Simulation summary

[PBEsol+D3(BJ)] ordered Cs0.25Rb0.75Br2 [Cm, #8] (remark: doubtful: it includes the strain energy of another functional's geometry): E_form = -1.51 eV atom⁻¹
[PET-OMat-S (machine-learned potential)] LiNbPtCd [F-43m]: E_form = -0.32 eV atom⁻¹
[MACE-MPA-0 (machine-learned potential)] ordered HgS0.8Te0.2 [P3m1, #156]: E_form = -0.12 eV atom⁻¹
[PBEsol] NaOsF6 [R-3]: E_form = -2.06 eV atom⁻¹
[r2SCAN] LaCrO3 [R-3c] (remark: not the ground state): E_form = -3.17 eV atom⁻¹; vs experiment: LaCrO3 (Pnma): formation enthalpy = -1536 kJ/mol (298.15 K, from solid-state cell emf measured at 875-1175 K)
[BEEF-vdW] ordered Sn0.6Ge0.4 [Imm2, #44]: E_form = 0.05 eV atom⁻¹
[r2SCAN+D3(BJ)] ordered Mg0.5Cd0.25Zn0.25Se [R3m, #160] (remark: doubtful: it includes the strain energy of another functional's geometry): E_form = -1.03 eV atom⁻¹
[PBEsol] In2Ga2Al3P7 [R3m, #160]: E_form = -0.40 eV atom⁻¹
[r2SCAN] ZnCd3STe3 [P3m1]: E_form = -0.54 eV atom⁻¹
[RPA@r2SCAN] TaNiAl [Imma, #74]: E_form = -0.43 eV atom⁻¹
[MS1] CaSn4 [I4/mmm]: E_form = -0.17 eV atom⁻¹
[HSE06] Li2Mg2TlGaO6 [C2]: E_form = -1.93 eV atom⁻¹
[r2SCAN] ordered Mg0.4Zn0.6S0.2Se0.8 [Cm, #8]: E_form = -1.12 eV atom⁻¹
[HSE06] Ti3HfCN3 [P4mm, #99] (remark: doubtful: it includes the strain energy of another functional's geometry): E_form = -1.62 eV atom⁻¹
[HSE06] ordered MnFe2Al1.5In1.5 [I4/mmm, #139] (remark: doubtful: it relaxed to a cell whose proportions differ from the given one's by over 8%): E_form = 0.03 eV atom⁻¹
[r2SCAN] CdTiWO6 [P312, #149]: E_form = -2.45 eV atom⁻¹
[HSE06] trimanganese silicide [Pm-3m, #221] (remark: doubtful): E_form = 0.06 eV atom⁻¹; vs experiment: Mn3Si (Fm-3m): formation enthalpy = -137 kJ/mol (298 K)
[LDA] ordered Hf0.5Ti2.5WZn2 [I4/mmm, #139] (remark: doubtful: it includes the strain energy of another functional's geometry): E_form = -0.16 eV atom⁻¹
[MS1] GeSiC [P-3m1, #164]: E_form = 0.54 eV atom⁻¹
[r2SCAN] Y3Zr [Pm-3m]: E_form = 0.14 eV atom⁻¹
[PBEsol] Sc3In2N5 [Immm]: E_form = -1.17 eV atom⁻¹
[r2SCAN+D3(BJ)] Ti3Mo3IrAl [R3, #146]: E_form = -0.44 eV atom⁻¹
[LDA] YScGe2O7 [C2, #5] (remark: doubtful: it includes the strain energy of another functional's geometry): E_form = -2.89 eV atom⁻¹
[PBEsol] ordered Sr0.5Ca0.5SnTeS [P2/m, #10]: E_form = -1.00 eV atom⁻¹
[LDA] RbIn2 [Imma, #74]: E_form = -0.18 eV atom⁻¹
[PBEsol] Y2Cu3Zn [Cm]: E_form = -0.29 eV atom⁻¹
[r2SCAN+D3(BJ)+SOC] BaSc2AgZn [I4mm, #107]: E_form = -0.03 eV atom⁻¹
[r2SCAN] KInSe2 [I-4m2, #119]: E_form = -1.07 eV atom⁻¹
[PBEsol] ordered Hf0.5Zr0.5Pd [Pmmm, #47]: E_form = -0.62 eV atom⁻¹
[PBEsol] In6WO12 [R-3, #148]: E_form = -1.75 eV atom⁻¹
[HSE06] Cd2Zn4S5Se [R3m, #160]: E_form = -0.87 eV atom⁻¹
[rMS-RPBEl] AgCd2InSe2S2 [Fmm2, #42]: E_form = -0.45 eV atom⁻¹